Computed values

Compound; Space group; System; Method; Remark; Result; observed
CaAl₂S₂Se₂; Cccm; neutral Al self-interstitial, supercell size: 56 atoms; PBEsol+D3(BJ); -; "calculated max. energy gap near E_F 1.918 eV; calculated HOMO-LUMO energy gap ΔE_HL 0.549 eV"; -
BaSrAl₄O₈; Imm2; -; DD-r²SCANH; -; "calculated max. energy gap near E_F 8.100 eV; calculated HOMO-LUMO energy gap ΔE_HL 8.100 eV"; -
cadmium diphosphide (CdP₂); Pna2₁; Tl at the Cd position, 1 of 8 replaced; HSE; -; "calculated max. energy gap near E_F 1.299 eV; calculated HOMO-LUMO energy gap ΔE_HL 0.000 eV"; undoped CdP2 (P43212): band gap 2.06 eV (single crystal, 300 K)
Rb₃Mn₂Br₇; I4/mmm; neutral Mn-site vacancy, supercell size: 24 atoms; r²SCAN+rVV10; not the ground state; "calculated max. energy gap near E_F 0.931 eV; calculated HOMO-LUMO energy gap ΔE_HL 0.000 eV"; -
monoclinic zinc tungsten oxide; -; Ru at the Zn position, 1 of 4 replaced; HSE; -; "calculated max. energy gap near E_F 2.298 eV; calculated HOMO-LUMO energy gap ΔE_HL 1.775 eV"; -
Mg₂Cd₃Se₂Te₃; Cm; Bi at the Te position (site 2 of 3), 1 of 9 replaced; HSE; -; "calculated max. energy gap near E_F 1.076 eV; calculated HOMO-LUMO energy gap ΔE_HL 0.000 eV"; -
MnZnTi₂O₆; R3; -; HSE; -; "calculated max. energy gap near E_F 3.198 eV; calculated HOMO-LUMO energy gap ΔE_HL 3.198 eV; highest spin moment of any atom 4.325 μB"; -
YSc₃Al₄N₈; Cm; neutral Sc-site vacancy (site 3 of 3), supercell size: 64 atoms; GGA-PBEsol; -; "calculated max. energy gap near E_F 1.089 eV; calculated HOMO-LUMO energy gap ΔE_HL 0.000 eV"; -
PtOF₂; -; Cl at the F position (2-fold site) in a sheet, 1 of 16 replaced; LDA; -; "calculated max. energy gap near E_F 0.408 eV; calculated HOMO-LUMO energy gap ΔE_HL 0.408 eV"; -
Pb₄SSe₂Te; Cmmm; neutral O at an interstitial site, supercell size: 32 atoms; optB88-vdW; -; "calculated max. energy gap near E_F 0.408 eV; calculated HOMO-LUMO energy gap ΔE_HL 0.408 eV"; -
Mn2HfSnO6; R3; -; rev-vdW-DF2+U; -; "calculated max. energy gap near E_F 2.483 eV; calculated HOMO-LUMO energy gap ΔE_HL 2.483 eV"; -
MgPb₂S₂Se; P3m1; neutral S-site vacancy (next to 3 Mg and 3 Pb), supercell size: 24 atoms; HISS+SOC; -; "calculated max. energy gap near E_F 0.418 eV; calculated HOMO-LUMO energy gap ΔE_HL 0.418 eV"; -